First-principles data

- GaInS2 in R-3m: DFT (PBEsol) modulus of rigidity (Hill average) 19.93 GPa, polycrystalline Young's modulus (Hill) 53.80 GPa, elastic stiffness constant C<sub>11</sub> 98.62 GPa, elastic stiffness constant C<sub>12</sub> 43.61 GPa, elastic stiffness constant C<sub>13</sub> 42.71 GPa, elastic stiffness constant C<sub>33</sub> 84.72 GPa
- D1a Ni<sub>4</sub>W: PET-OMat-S (machine-learned potential) modulus of rigidity (Hill average) 90.00 GPa, polycrystalline Young's modulus (Hill) 237.9 GPa, elastic stiffness constant C<sub>11</sub> 313.4 GPa, elastic stiffness constant C<sub>12</sub> 156.9 GPa, elastic stiffness constant C<sub>13</sub> 189.8 GPa, elastic stiffness constant C<sub>33</sub> 300.5 GPa; vs experimental value: Ni4W (alloy, Fm-3m): Young's modulus 253 GPa (film, nanoindentation)
- boron monoselenide in R3m, no. 160: DFT-LDA modulus of rigidity (Hill average) 38.63 GPa, polycrystalline Young's modulus (Hill) 92.73 GPa, elastic stiffness constant C<sub>11</sub> 257.1 GPa, elastic stiffness constant C<sub>12</sub> 41.73 GPa, elastic stiffness constant C<sub>13</sub> 8.07 GPa
- LaZrPd6 in P4/mmm: MACE-MPA-0 (machine-learned potential) modulus of rigidity (Hill average) 60.22 GPa, polycrystalline Young's modulus (Hill) 159.2 GPa, elastic stiffness constant C<sub>11</sub> 231.0 GPa, elastic stiffness constant C<sub>12</sub> 110.5 GPa, elastic stiffness constant C<sub>13</sub> 110.0 GPa, elastic stiffness constant C<sub>33</sub> 218.3 GPa
- BiLa<sub>2</sub>As in P4/mmm, no. 123: MACE-MPA-0 (machine-learned potential) modulus of rigidity (Hill average) 35.11 GPa, polycrystalline Young's modulus (Hill) 86.10 GPa, elastic stiffness constant C<sub>11</sub> 98.64 GPa, elastic stiffness constant C<sub>12</sub> 46.11 GPa, elastic stiffness constant C<sub>13</sub> 14.07 GPa, elastic stiffness constant C<sub>33</sub> 125.9 GPa
- Mg<sub>2</sub>NbZr<sub>3</sub>C<sub>2</sub> in P-3m1, no. 164, P3m1 configuration, 0% heteroatomic pairs: MACE-MPA-0 (machine-learned potential) modulus of rigidity (Hill average) 24.36 GPa, polycrystalline Young's modulus (Hill) 65.88 GPa, maximum phonon frequency at Γ (simulation cell) 505.1 cm⁻¹, E<sub>rel</sub> (reference: P3m1 ordering, 17% unlike pairs) 5.174 meV per atom, Poisson's ratio (Voigt–Reuss–Hill average) 0.352, v<sub>L</sub> (polycrystal) 4.613 km s⁻¹
- Sn in P63/mmc: PET-OMat-S (machine-learned potential) modulus of rigidity (Hill average) 18.29 GPa, polycrystalline Young's modulus (Hill) 46.69 GPa, elastic stiffness constant C<sub>11</sub> 61.75 GPa, elastic stiffness constant C<sub>12</sub> 26.29 GPa, elastic stiffness constant C<sub>13</sub> 17.24 GPa, elastic stiffness constant C<sub>33</sub> 68.58 GPa; vs experimental value: Sn (tetragonal, I41/amd): shear modulus 18.4 GPa, Young's modulus 49.9 GPa
- La<sub>2</sub>BaSe<sub>3</sub> in P-3m1, no. 164: PET-OMat-S (machine-learned potential) modulus of rigidity (Hill average) 26.83 GPa, polycrystalline Young's modulus (Hill) 68.92 GPa, elastic stiffness constant C<sub>11</sub> 87.06 GPa, elastic stiffness constant C<sub>12</sub> 30.18 GPa, elastic stiffness constant C<sub>13</sub> 42.11 GPa, elastic stiffness constant C<sub>33</sub> 76.75 GPa
- Ni<sub>5</sub>Co<sub>2</sub>Mn in Cmmm, no. 65: MACE-MPA-0 (machine-learned potential) modulus of rigidity (Hill average) 98.80 GPa, polycrystalline Young's modulus (Hill) 252.5 GPa, Poisson's ratio (Voigt–Reuss–Hill average) 0.278, v<sub>L</sub> (polycrystal) 6.088 km s⁻¹, polycrystalline transverse sound velocity 3.378 km s⁻¹, Debye temperature from elastic wave velocities 501.0 K
- Ni<sub>3</sub>Ti<sub>3</sub>GeSi<sub>2</sub> in Imm2, no. 44: SevenNet-0 (machine-learned potential) modulus of rigidity (Hill average) 40.30 GPa, polycrystalline Young's modulus (Hill) 110.9 GPa, Poisson's ratio (Voigt–Reuss–Hill average) 0.376, v<sub>L</sub> (polycrystal) 6.014 km s⁻¹, polycrystalline transverse sound velocity 2.679 km s⁻¹, Debye temperature from elastic wave velocities 367.1 K
- Mg2Ni8ZnAu in P-4m2: PET-OMat-S (machine-learned potential) modulus of rigidity (Hill average) 59.23 GPa, polycrystalline Young's modulus (Hill) 156.3 GPa, elastic stiffness constant C<sub>11</sub> 228.1 GPa, elastic stiffness constant C<sub>12</sub> 92.66 GPa, elastic stiffness constant C<sub>13</sub> 112.2 GPa, elastic stiffness constant C<sub>33</sub> 208.6 GPa
- Bi<sub>2</sub>SnTi<sub>6</sub> in P-62m, no. 189: DFT (r2SCAN) modulus of rigidity (Hill average) 30.41 GPa, polycrystalline Young's modulus (Hill) 83.46 GPa, elastic stiffness constant C<sub>11</sub> 153.3 GPa, elastic stiffness constant C<sub>12</sub> 114.6 GPa, elastic stiffness constant C<sub>13</sub> 78.20 GPa, elastic stiffness constant C<sub>33</sub> 140.7 GPa
- aluminium trichloride in R-3, no. 148: rev-vdW-DF2 modulus of rigidity (Hill average) 13.83 GPa, polycrystalline Young's modulus (Hill) 34.73 GPa, elastic stiffness constant C<sub>11</sub> 76.04 GPa, elastic stiffness constant C<sub>12</sub> 23.62 GPa, elastic stiffness constant C<sub>13</sub> 3.97 GPa
- Ga<sub>2</sub>Ag<sub>2</sub>Eu in I4/mmm, no. 139: PET-OMat-S (machine-learned potential) modulus of rigidity (Hill average) 17.16 GPa, polycrystalline Young's modulus (Hill) 46.77 GPa, elastic stiffness constant C<sub>11</sub> 66.12 GPa, elastic stiffness constant C<sub>12</sub> 43.36 GPa, elastic stiffness constant C<sub>13</sub> 56.22 GPa, elastic stiffness constant C<sub>33</sub> 82.93 GPa
- V6OsCo in Pm-3: SevenNet-l3i5 (machine-learned potential) modulus of rigidity (Hill average) 64.11 GPa, polycrystalline Young's modulus (Hill) 177.0 GPa, elastic stiffness constant C<sub>11</sub> 322.9 GPa, elastic stiffness constant C<sub>12</sub> 208.8 GPa, elastic stiffness constant C<sub>44</sub> 69.27 GPa, Poisson's ratio (Voigt–Reuss–Hill average) 0.381
- FeNi5Pd in Imm2: EAM (force field) modulus of rigidity (Hill average) 61.96 GPa, polycrystalline Young's modulus (Hill) 164.3 GPa, Poisson's ratio (Voigt–Reuss–Hill average) 0.326, v<sub>L</sub> (polycrystal) 5.088 km s⁻¹, polycrystalline transverse sound velocity 2.586 km s⁻¹, Debye temperature from elastic wave velocities 380.4 K
- Ag<sub>2</sub>PdPtFe<sub>6</sub> in P4mm, no. 99: MACE-MPA-0 (machine-learned potential) modulus of rigidity (Hill average) 56.88 GPa, polycrystalline Young's modulus (Hill) 150.4 GPa, elastic stiffness constant C<sub>11</sub> 237.1 GPa, elastic stiffness constant C<sub>12</sub> 66.19 GPa, elastic stiffness constant C<sub>13</sub> 123.2 GPa, elastic stiffness constant C<sub>33</sub> 170.1 GPa
- CoRuW in P6<sub>3</sub>/mmc, no. 194: PET-OMat-S (machine-learned potential) modulus of rigidity (Hill average) 143.8 GPa, polycrystalline Young's modulus (Hill) 369.3 GPa, elastic stiffness constant C<sub>11</sub> 530.1 GPa, elastic stiffness constant C<sub>12</sub> 219.1 GPa, elastic stiffness constant C<sub>13</sub> 140.2 GPa, elastic stiffness constant C<sub>33</sub> 514.5 GPa
- Cs2NaTbCl6 in Fm-3m: DFT (r2SCAN) modulus of rigidity (Hill average) 12.36 GPa, polycrystalline Young's modulus (Hill) 31.12 GPa, elastic stiffness constant C<sub>11</sub> 43.49 GPa, elastic stiffness constant C<sub>12</sub> 10.50 GPa, elastic stiffness constant C<sub>44</sub> 10.18 GPa, largest on-site spin moment 5.930 μB
- Ag<sub>5</sub>SbS<sub>4</sub> in C2/m, no. 12: PET-MAD-S 1.6 (machine-learned potential) modulus of rigidity (Hill average) 13.84 GPa, polycrystalline Young's modulus (Hill) 38.81 GPa, Poisson's ratio (Voigt–Reuss–Hill average) 0.402, v<sub>L</sub> (polycrystal) 3.608 km s⁻¹, polycrystalline transverse sound velocity 1.462 km s⁻¹, Debye temperature from elastic wave velocities 180.8 K
- Cu<sub>3</sub>CoFe<sub>4</sub>B<sub>4</sub> in Amm2, no. 38: PET-OMat-S (machine-learned potential) modulus of rigidity (Hill average) 94.32 GPa, polycrystalline Young's modulus (Hill) 244.2 GPa, Poisson's ratio (Voigt–Reuss–Hill average) 0.294, v<sub>L</sub> (polycrystal) 6.445 km s⁻¹, polycrystalline transverse sound velocity 3.478 km s⁻¹, Debye temperature from elastic wave velocities 552.4 K
- Zn<sub>3</sub>Ga<sub>2</sub>RuLu<sub>3</sub> in P-62m, no. 189: PET-OMat-S (machine-learned potential) modulus of rigidity (Hill average) 33.68 GPa, polycrystalline Young's modulus (Hill) 88.69 GPa, elastic stiffness constant C<sub>11</sub> 112.0 GPa, elastic stiffness constant C<sub>12</sub> 57.44 GPa, elastic stiffness constant C<sub>13</sub> 68.22 GPa, elastic stiffness constant C<sub>33</sub> 115.0 GPa
- Ga<sub>3</sub>In<sub>2</sub>N<sub>5</sub> in R3m, no. 160: PET-MAD-S 1.6 (machine-learned potential) modulus of rigidity (Hill average) 77.84 GPa, polycrystalline Young's modulus (Hill) 201.4 GPa, elastic stiffness constant C<sub>11</sub> 284.4 GPa, elastic stiffness constant C<sub>12</sub> 103.8 GPa, elastic stiffness constant C<sub>13</sub> 85.13 GPa, elastic stiffness constant C<sub>33</sub> 351.0 GPa
- Mg<sub>2</sub>Cd<sub>2</sub>SeTe<sub>3</sub> in P3m1, no. 156: DFT (r2SCAN) modulus of rigidity (Hill average) 14.07 GPa, polycrystalline Young's modulus (Hill) 37.86 GPa, elastic stiffness constant C<sub>11</sub> 61.33 GPa, elastic stiffness constant C<sub>12</sub> 33.76 GPa, elastic stiffness constant C<sub>13</sub> 27.38 GPa